hafnium niobium tin carbide (HfNbSnC) in P-3m1 by r²SCAN -> crystal density 10.06 g/cm³, average nearest-neighbor distance 2.425 Å, lattice parameter along the a axis 3.303 Å, c lattice constant 14.05 Å, mean distance d_avg of the 12 nearest atoms from the Sn site 3.159 Å
hafnium zirconium vanadium nitride (HfZr2VN4) in P-6m2 by LDA -> calculated electronic band gap 0.0 eV
Ba3SnS4 in Pmm2, at 6 GPa by LDA -> calculated electronic band gap 0.9 eV
Fr2KSbH2F4 in I4/mmm by PBEsol -> min. optical phonon freq. at Γ (imag. as negative) -120.1 1/cm, mean high-frequency relative permittivity 3.353, static refractive index n(0) averaged over directions 1.831, refractive index difference n_e − n_o 0.267
intermetallic MnCo5Pd2 in I4/mmm by r²SCAN (remark: without LO-TO splitting) -> highest phonon wavenumber at q = 0 (without LO–TO splitting) 295 1/cm
cesium sodium rhodium fluoride (Cs2NaRhF6) in Fm-3m, +1.5% biaxial strain in the (001) plane by LDA -> volume per atom 16 Å3/atom
Lu2SiSe in R-3m by PBEsol -> bulk resistivity at room temperature 26 μΩ cm
Ti2GeN in R-3m by r²SCAN -> directionally averaged bare plasma frequency 5.312 eV, bare in-plane plasma frequency ω_p,ab 5.809 eV, ω_p ∥ c 4.142 eV, direction-averaged ρλ 10.19 10⁻¹⁶ Ω m², ρ_0λ within the basal plane 8.660 10⁻¹⁶ Ω m², c-axis resistivity scaling figure of merit (ρ_0λ) 15.75 10⁻¹⁶ Ω m²
intermetallic IrRhPt10 in I4/mmm by vdW-DF3-opt2 -> ΔH_f 0.0 eV/atom
SrCuSeF in P4/nmm, +2% uniaxial strain along [110], other dimensions held by PBEsol -> min. optical phonon freq. at Γ (imag. as negative) 37.25 1/cm
rubidium sodium cadmium fluoride (RbNaCdF6) in P312 by r²SCAN -> volume per atom 19 Å3/atom
sulfuryl chloride (SO2Cl2) in Fdd2, at 4 GPa by r²SCAN+D3(BJ) -> calculated direct band gap 4.428 eV
yttrium scandium indium nitride (YSc2In2N5) in Cm by PET-OMAD-S+D3(BJ) (machine-learned potential) -> ΔH_f -1.2 eV/atom
scandium hafnium nitride (ScHf3N4) in Pm-3m by HSE06 -> density of states N(E) averaged over approximately E_F ± 0.2 eV 0.198 states/eV per atom
RbCs3KF5 in Cm by HSE06 -> calculated electronic band gap 7.3 eV
cobalt palladium platinum nitride (CoPdPt2N) in P4/mmm by r²SCAN -> maximum atom-resolved spin moment 1.951 μB
sodium magnesium arsenide (NaMgAs) in R-3m by PET-MAD-S 1.6 (machine-learned potential) -> lattice thermal conductivity (κ_xx + κ_yy + κ_zz)/3 at 300 K 4.995 W/mK, lattice thermal conductivity perpendicular to the c axis at 300 K 5.778 W/mK, c-axis κ_lat at 300 K 3.431 W/mK, orientation-averaged phonon thermal conductivity at 300 K for isotopically pure material 5.023 W/mK
LiTiNO in P-6m2 by WC -> direction-averaged hole mass m_h (harmonic mean) 1.140 m_0
intermetallic TiCu3 in Pm-3m by HSE12s (remark: doubtful) -> min. optical phonon freq. at Γ (imag. as negative) 98.77 1/cm
zirconium titanium selenide (ZrTi2Se6) in R-3 by LDA (remark: doubtful: it includes the strain energy of another functional's geometry) -> ΔH_f -1.2 eV/atom
scandium aluminum nitride (ScAlN2) in P-3m1 by PBEsol0 -> calculated direct band gap 3.110 eV
nitrogen (N) in C2221, at 1 GPa by DD-RSH-CAM -> calculated electronic band gap 14.6 eV [experiment: N2 (Pa-3): optical gap 8.5 eV (film, 6 K, VUV absorption)]
B19 VPt in Pmma, +1.6% uniaxial strain along [010] by r²SCAN -> lattice parameter along the a axis 4.360 Å, lattice parameter b 2.724 Å, c lattice constant 4.763 Å, crystal density 14.45 g/cm³, average nearest-neighbor distance 2.666 Å, shortest Pt–neighbor distance in the first coordination shell 2.666 Å [experiment: VPt (Pmma): a = 4.42 Å (on the paper's own axes)]
cadmium magnesium oxide (CdMg4O5) in I-4m2, +4.5% shear strain between [001] and [100] by r²SCAN -> min. optical phonon freq. at Γ (imag. as negative) 78.91 1/cm, mean high-frequency relative permittivity 3.253, static refractive index n(0) averaged over directions 1.804